First-principles data

With PBE, we obtain for Tb7Ni4InSi12 (P4/m, No. 83) a mean atomic volume of 17.6 Å^3/atom.
Calculations on Be12Co (I4/mmm, No. 139) with PBEsol yield a mean atomic volume of 8.0 Å^3/atom.
With PBE, we obtain for ScPb2BiO6 (Fm-3m, No. 225) a mean atomic volume of 14.5 Å^3/atom.
With LDA, we obtain for CaF2-type cobalt disilicide a mean atomic volume of 12.3 Å^3/atom. When it is measured, the volume is 12.87 Å³/atom (diffraction).
Calculations on NbWO5 (I4mm, No. 107) (at 4.5 GPa) with PET-OMat-S (machine-learned potential) yield a mean atomic volume of 18.5 Å^3/atom.
Calculations on LaAg (Pm-3m, No. 221) with PBEsol yield a mean atomic volume of 26.4 Å^3/atom. Experiment gives LaAg (Pm-3m) a volume of 26.58 Å³/atom (diffraction).
With LDA, we obtain for GaB5N3P3 (P3m1, No. 156) a mean atomic volume of 10.7 Å^3/atom.
Calculations on Nb6InPb (Pm-3) (-1.5% biaxial strain in the (001) plane) with PET-OMAD-S (machine-learned potential) yield a mean atomic volume of 18.2 Å^3/atom.
With rev-vdW-DF2, we obtain for ZrCl3 (P63/mcm) (-0.8% biaxial strain in the (0001) plane) a mean atomic volume of 26.1 Å^3/atom. In the lab, unstrained ZrCl3 (C2/m) shows a volume of 40.84 Å³/atom (diffraction).
Calculations on La2FeAlO6 (R-3) (+0.5% biaxial strain in the (0001) plane) with PBEsol yield a mean atomic volume of 10.9 Å^3/atom.
With PBE+D3(BJ), we obtain for SbGaSe2Te (Cm, No. 8) (+2.4% uniaxial strain along [001]) a mean atomic volume of 25.6 Å^3/atom.
With PBEsol, we obtain for InAu3Se2 (Pmma) a mean atomic volume of 27.0 Å^3/atom.